Computed values

When rock-salt SrSe (space group Fm-3m) (+1.5% biaxial strain in the (001) plane) is calculated with PET-OMat-S (machine-learned potential), the mean phonon thermal conductivity κph at a temperature of 300 K is 9.424 W/m·K, the lattice contribution to the thermal conductivity normal to the c axis at 300 K is 8.543 W/m·K, the c-axis κ_lat at 300 K is 11.19 W/m·K and the isotopically pure lattice thermal conductivity κ_pure at 300 K, averaged over x, y and z is 9.846 W/m·K.

We ran r2SCAN meta-GGA on HfZr2TiN4 (space group I-4m2) and found that its minimum optical phonon frequency ω_min at the Γ point (imaginary modes negative) is 131.4 cm-1.

When half-Heusler TiPtGe (at 6 GPa) is calculated with DFT (PBEsol) (remark: without LO-TO splitting), the highest Γ-point phonon frequency is 265 cm-1.

When W₂AlN (space group No. 194) is calculated with DFT (PBEsol) (remark: without LO-TO splitting), the highest Γ-point phonon frequency is 611 cm-1.

We ran DFT (PBEsol) on rock-salt NaCl (space group Fm-3m) and found that its cell volume per atom is 21.9 A^3/atom. In the lab, NaCl (Fm-3m) shows a volume of 22.43 Å³/atom (diffraction).

When B1 potassium fluoride is calculated with DFT (PBEsol), the ΔHf is -2.72 eV atom⁻¹. Experimentally, KF (Fm-3m) has a formation enthalpy of -563 kJ/mol, or -2.92 eV/atom (298 K).

When B2PSb (space group P-4m2) (at 8 GPa) is calculated with DFT (PBEsol) (remark: without LO-TO splitting), the highest Γ-point phonon frequency is 741 cm-1.

We ran HSE06 hybrid DFT on antifluorite potassium telluride (+2% biaxial strain parallel to (001)) and found that its calculated smallest valence-to-conduction band gap at the same k-point is 2.866 eV.

When SrGe4 (space group I4/mmm) is calculated with r2SCAN meta-GGA, the elastic stiffness constant C11 is 118.5 GPa, the elastic stiffness constant C12 is 35.71 GPa, the elastic stiffness constant C13 is 34.13 GPa, the elastic stiffness constant C33 is 72.02 GPa and the elastic stiffness constant C44 is 13.73 GPa.

When Cu₂Ge (space group No. 129) (lattice parameters set to Cu₂Sb values) is calculated with DFT (PBEsol), the average DOS within approximately ±0.2 eV of the Fermi level is 0.399 states/eV per atom.

When wurtzite SiGe (space group P63mc) (+3.6% biaxial strain in the (0001) plane, other dimensions held) is calculated with HSE06 hybrid DFT, the calculated VBM–CBM gap is 0.52 eV. As measured, Si0.5Ge0.5 (alloy, amorphous) has an optical gap of 1.45 eV (film, hydrogenated a-Si,Ge:H, about 50 at.% Ge, glow discharge, Tauc plot).

When hcp lithium metal (space group No. 194) is calculated with DFT-LDA, the cell volume per atom is 19.1 A^3/atom. As measured, it has a volume of 21.34 Å³/atom (78 K, diffraction).

We ran r2SCAN meta-GGA on alpha-germanium monotelluride (-0.8% biaxial strain parallel to (0001)) and found that its harmonic average of the effective mass of holes over crystal directions is 0.179 mₑ, its total energy per atom referenced to zero strain is 1.098 meV atom⁻¹ and its average in-plane stress (tensile positive) is -0.768 GPa. Measurements on GeTe (R3m) find a hole mass of 0.3 m_e (2e+20 carriers per cm³, density-of-states).

We ran DFT (PBE) on AuCu3-type ScIn3 (space group Pm-3m) (on the lattice of YIn3) and found that its minimum optical phonon frequency ω_min at the Γ point (imaginary modes negative) is 73.58 cm-1.

When MgGeN2 (space group R-3m) is calculated with r2SCAN meta-GGA, the unit-cell parameter a is 2.960 Å, the c-axis length is 14.86 Å, the density is 5.518 g/cm3 and the average nearest-neighbor distance ⟨dNN⟩ is 2.075 Å. In experiments on MgGeN2 (Pna21), the density is 4.41 g/cm³ (X-ray density, X-ray powder diffraction).

We ran DFT (PBEsol) on NaHF2 (space group R-3m) and found that its c-axis length is 13.77 Å, its density is 2.160 g/cm3 and its average nearest-neighbor distance ⟨dNN⟩ is 1.435 Å. In the lab, it shows a = 3.468, c = 13.76 Å (CsCl2I type, 298 K) and a density of 2.14 g/cm³.

When anti-rutile dititanium nitride is calculated with GFN1-xTB (tight binding), the cell volume per atom is 12.3 A^3/atom. As measured, Ti2N (P42/mnm) has a volume of 12.37 Å³/atom (diffraction).

When BaBi₃ (space group No. 221) is calculated with DFT (PBEsol), the cell volume per atom is 32.4 A^3/atom.

We ran PET-OMAD-S (machine-learned potential) on α-beryllium sulphate and found that its Hill-averaged shear modulus GH is 36.07 GPa, its Hill Young's modulus EH is 78.64 GPa, its elastic stiffness constant C11 is 83.24 GPa, its elastic stiffness constant C12 is -22.67 GPa, its elastic stiffness constant C13 is 24.39 GPa and its elastic stiffness constant C33 is 88.74 GPa.

When Mo2TaWN2 (space group P4mm) is calculated with PET-OMat-S (machine-learned potential), the Hill-averaged shear modulus GH is 145.3 GPa, the Hill Young's modulus EH is 376.7 GPa, the elastic stiffness constant C11 is 482.7 GPa, the elastic stiffness constant C12 is 279.0 GPa, the elastic stiffness constant C13 is 189.0 GPa and the elastic stiffness constant C33 is 497.6 GPa.

We ran PET-MAD-S 1.6 (machine-learned potential) on alpha-titanium (space group No. 194) (-0.8% biaxial strain parallel to (0001)) and found that its minimum optical phonon frequency ω_min at the Γ point (imaginary modes negative) is 120.7 cm-1.

We ran DFT (PBEsol) on TaNiSi (space group No. 216) and found that its cell volume per atom is 14.7 A^3/atom.

When elemental silver (-0.75% biaxial strain parallel to (001)) is calculated with DFT (PBEsol), the distance from silver to the furthest atom in its first coordination sphere is 2.873 Å.

When beryllium telluride (space group No. 216) is calculated with PET-OMAD-S (machine-learned potential), the bulk modulus K is 58 GPa. As measured, it has a bulk modulus of 66.8 GPa.

When LiAlSi (space group F-43m) (-1% biaxial strain in the (110) plane) is calculated with DFT (PBEsol) (remark: without LO-TO splitting), the highest Γ-point phonon frequency is 386 cm-1.

When cubic ZnIn2S4 (space group Fd-3m) is calculated with DFT-LDA, the harmonic average of the effective mass of holes over crystal directions is 0.921 mₑ.

When AlB2-type scandium diboride (shear strain of +0.75% between the [112̄0] and [11̄00] directions) is calculated with DFT (PBEsol), the average nearest-neighbor distance ⟨dNN⟩ is 2.034 Å, the shortest Sc–neighbor distance in the first coordination shell is 2.504 Å and the distance from scandium to the furthest atom in its first coordination sphere is 2.512 Å.

When magnesia is calculated with PBE+D3, the calculated VBM–CBM gap is 4.33 eV. As measured, MgO (Fm-3m) has a band gap of 7.8 eV (rock-salt, approximate).

We ran DFT (PBEsol) on A15 Mo₃Ga (space group No. 223) and found that its density is 10.02 g/cm3, its average nearest-neighbor distance ⟨dNN⟩ is 2.528 Å, its unit-cell parameter a is 4.912 Å and its average of the 12 shortest interatomic distances from the Ga site is 2.746 Å. When it is measured, a = 4.939 Å (65 K, diffraction).

When Hf₂ZrC₂N (space group No. 164) (lattice parameters set to Hf₂TaC₂N values) is calculated with WC, the calculated VBM–CBM gap is 0.00 eV.

We ran DFT (PBEsol) on PtTe (space group No. 187) and found that its basal-plane ρλ is 17.90 10⁻¹⁶ Ω m² and its product of resistivity and electron mean free path along the c direction is 6.767 10⁻¹⁶ Ω m².

We ran SevenNet-0 (machine-learned potential) on ScYN₂ (space group No. 129) and found that its bulk modulus K is 181 GPa.